Calculated properties

[revPBE] NiIrY₂ (No. 225): computed VBM–CBM gap = 0.00 eV
[r2SCAN+rVV10] Al₃CuCo₂W₂ (No. 47), +1.5% (100) biaxial strain, out-of-plane dimension fixed: computed VBM–CBM gap = 0.00 eV
[HSE06@PBE] GaBPSb (No. 156), +1.6% (10-10) biaxial strain, out-of-plane dimension fixed: computed VBM–CBM gap = 1.07 eV
[HSE06@PBE] NbLiO₃ (No. 12), +0.8% [010] uniaxial strain: computed VBM–CBM gap = 5.61 eV [observed: unstrained NbLiO3 (trigonal, R3c): band gap 4.0 eV]
[HSE06@PBE] vacancy-ordered double perovskite SnCs₂Cl₆ (No. 225), (001) biaxial strain, ε = -0.75%: computed VBM–CBM gap = 3.99 eV [observed: unstrained SnCs2Cl6 (cubic vacancy-ordered perovskite, Fm-3m): optical gap 4.4 eV (powder, optical absorption)]
[HSE06@PBE] Ge₅SiN₈ (No. 82), (001) biaxial strain, ε = -3%: computed VBM–CBM gap = 3.73 eV
[HSE03] GeSnCl4, sheet, on the lattice of CdSnCl4: computed VBM–CBM gap = 3.08 eV
[HSE06] WMoO6 (P4mm): computed VBM–CBM gap = 1.19 eV
[PBE0@PBE] InGaAl2O6 (P-3m1): computed VBM–CBM gap = 5.08 eV
[HSE06@PBE] MgKHBr₂ (No. 47): computed VBM–CBM gap = 5.25 eV
[LDA] MgZnSe2 (P3m1), P3m1 order with 25% unlike pairs: computed VBM–CBM gap = 1.36 eV
[PBE+D3(BJ)] AlInN₂ (No. 156): computed VBM–CBM gap = 0.63 eV [observed: Al0.5In0.5N (alloy, wurtzite, P63mc): optical gap 2.56 eV (film, sputtered on sapphire, degenerate n-type 10^20-10^21 cm-3, Burstein-Moss shifted)]
[HSE06] ZrCaNa₂O₄ (No. 1): computed VBM–CBM gap = 5.01 eV
[PBE0@PBE] Ga₃PAs₂ (No. 9), (010) biaxial strain, ε = +2.25%: computed VBM–CBM gap = 1.87 eV
[PBEsol] NiCoFe₂ (No. 123), (100) biaxial strain, ε = -0.5%: computed VBM–CBM gap = 0.00 eV
[GW (G₀W₀@PBE)] ZrHfO₄ (No. 115), +2% [110] uniaxial strain: computed VBM–CBM gap = 5.67 eV